DFT results

Li2O9Ti4 (#165)
functional: r2SCAN meta-GGA
crystal density: 3.76 g cm⁻³
energy above the convex hull of competing phases: 31 meV per atom
cohesive energy of the solid: 6.28 eV per atom

SrSnF6 (R-3)
functional: r2SCAN meta-GGA
total magnetic moment per atom: 0.00 μB/atom

BaGeN2 (#15)
functional: r2SCAN meta-GGA
heat of formation: -0.51 eV per atom

Ge2Zr3 (#127)
functional: r2SCAN meta-GGA
atomic volume: 19.5 A^3/atom

Al5MgMn8S (#139)
functional: r2SCAN meta-GGA
maximum on-site magnetic moment: 3.20 Bohr magnetons
net magnetization: 0.00 T
Fermi-level spin polarization magnitude: 0.00 %

(001)-oriented Al5Au16Be10Cd2Ir10Pt2 surface (#87), slab: large
functional: r2SCAN meta-GGA
meta-GGA (r2SCAN) adsorption energy for *H: 0.09 eV
meta-GGA (r2SCAN) adsorption energy for *O: 2.11 eV
r2SCAN-calculated ΔΔE_ads(H − O): -2.02 eV

Ba2Ca13Pt6In3 (C2/m)
functional: r2SCAN meta-GGA
surface energy of the most stable facet and termination: 0.42 J m-2
electron work function for the energetically most favorable surface orientation and termination: 1.98 eV

Ni3Ga2Ge (P-3m1)
functional: r2SCAN meta-GGA
atomic volume: 12.1 A^3/atom

CrGe6Sn6Te13 (#146)
functional: r2SCAN meta-GGA
crystal density: 6.13 g cm⁻³
energy above the convex hull of competing phases: 76 meV per atom
cohesive energy of the solid: 3.04 eV per atom
electronic density of states at the Fermi level N(E_F): 0.15 per eV per atom

AsAuNa2 (#63)
functional: r2SCANh
total magnetic moment per atom: 0.00 μB/atom

(111)-oriented Bi2Pd3S2 surface (#199)
functional: RPBE
ΔE_CO* (RPBE): -1.18 eV

nitronium nitrate (N2O5) (P63/mmc)
functional: r2SCAN+rVV10
modulus of rigidity: 11 GPa
Young modulus: 30 GPa

La2TeO6 (P212121)
functional: r2SCAN meta-GGA
heat of formation: -2.74 eV per atom

corundum-type Mg4Ta2O9 (P-3c1)
functional: r2SCAN meta-GGA
crystal density: 6.22 g cm⁻³
energy above the convex hull of competing phases: -24 meV per atom
cohesive energy of the solid: 6.31 eV per atom

(010)-oriented Al2As4CdIn2S4Zn3 surface (#35)
functional: r2SCAN meta-GGA
E_surf: 0.79 J m-2

Cl2FGa (#40)
functional: r2SCAN+rVV10
total magnetic moment per atom: 0.00 μB/atom

F8Ga3 (#139)
functional: r2SCAN meta-GGA
total magnetic moment per atom: 0.00 μB/atom

(001)-oriented Cr4LiN5 surface (#87), slab: large
functional: RPBE
hydrogen adsorption energy calculated with the RPBE functional: -0.28 eV
chlorine adsorption energy calculated with the RPBE functional: -0.68 eV
ΔE_H* − ΔE_Cl* (RPBE): 0.40 eV

HgS4Zn3 (#121)
functional: HSE06 hybrid DFT
calculated minimum direct energy gap: 2.43 eV

PtS4Ti (#164), carriers: electrons
functional: HSE06 hybrid DFT
smallest principal electron effective mass (HSE06): 0.57 m_0
maximum eigenvalue of the electron effective mass tensor at the HSE06 level: 12.48 m_0
assured HSE06 electron DOS effective mass: 3.36 m_0
N_v*K* (electrons, HSE06): 8
assured N_v*K* for electrons (HSE06): 8
HSE06 minimum direct CB1–CB2 splitting near the CBM: 1.33 eV

PdTbTh (#132)
functional: r2SCAN meta-GGA
bulk modulus B: 75 GPa

CrMg4N4Se (#82), Li_Mg defect
functional: the study of a defect (r2SCAN+rVV10, against HSE06's band edges, with one trapped carrier's self-interaction removed)
defect formation energy at mid-gap under the most favorable growth conditions: 1.43 eV
acceptor-related emission peak energy: 1.69 eV

(001)-oriented ClHHgSe3Zn2 surface (#11)
functional: r2SCAN+rVV10
IE (semilocal DFT): 5.56 eV
EA (semi-local DFT): 4.15 eV

BiNb4Ta19Tl (#99)
functional: r2SCAN meta-GGA
heat of formation: 0.02 eV per atom

B2O3 (Pbcn), (110) surface
functional: r2SCAN meta-GGA
E_surf: 0.59 J m-2
measured: B2O3 (phase not stated): mean surface energy 0.096 J/m² (solid)

Ga2La3Se7 (#143)
functional: HSE06 hybrid DFT
calculated band gap E_g: 2.17 eV

(110)-oriented Heusler InMnNi2 surface
functional: r2SCAN meta-GGA
WF: 4.52 eV

ZnSiN2 (zinc silicon nitride) (#156)
functional: r2SCAN, without spin-orbit coupling, over all directions
electron effective mass m*: 0.28 m_0

Sr3SiO (P63/m)
functional: HSE06 hybrid DFT
calculated band gap E_g: 1.55 eV
measured: Sr3SiO (Pnma): band gap 0.84 eV (powder, diffuse reflectance)

AlAsCs2LiP (#12)
functional: r2SCAN+rVV10
total magnetic moment per atom: 0.00 μB/atom

CoLi2N (#191)
functional: r2SCAN meta-GGA
maximum on-site magnetic moment: 1.44 Bohr magnetons
net magnetization: 0.00 T
lowest energy among non-FM spin configurations, referenced to FM: -394 meV per magnetic atom

Cl2SZn (#5), gap: HSE06, wavelength: 589, thickness: 500
functional: r2SCAN meta-GGA
calculated Kane parameter E_p for the transition across the lowest direct bandgap: 0.01 eV